Calculated properties

AlAs by DFT (PBEsol) => reciprocal of the direction-averaged inverse hole effective mass 0.231 m_0
defect chalcopyrite CdGa2S4 by DFT (PBEsol) (remark: without LO-TO splitting) => top zone-centre optical mode 359 cm-1 [expt.: highest zone-centre phonon = 367 cm⁻¹ (infrared reflectivity)]
ScGaAl2N4 in P-42m, +2.4% biaxial strain in the (001) plane by hybrid DFT (HSE06) => calculated band-gap energy 4.21 eV
CdO in Fm-3m, at a pressure of 2 GPa by DFT (PBEsol) => K_0 156 GPa [expt.: CdO (Fm-3m) at ambient pressure: bulk modulus = 140 GPa]
TaSiAs in P4/nmm by DFT (PBEsol) (remark: without LO-TO splitting) => top zone-centre optical mode 429 cm-1 [expt.: TaSiAs (P4/nmm): highest zone-centre phonon = 420 cm⁻¹ (nanostructure, Raman)]
Heusler ScPd2In in Fm-3m by DFT (PBEsol) => density of states within about 0.2 eV of the Fermi energy 0.496 states/eV per atom, Fermi velocity averaged over the Fermi surface 6.432 10⁵ m/s, G_Hill 42.40 GPa, polycrystalline Young's modulus (Hill) 115.3 GPa, elastic stiffness coefficient c11 163.7 GPa, elastic stiffness coefficient c12 123.8 GPa
antifluorite Li2Se in Fm-3m by HSE06@PBE => calculated band-gap energy 3.78 eV
perovskite F3KMg by DFT (PBE) => average electron effective mass 0.52 m_0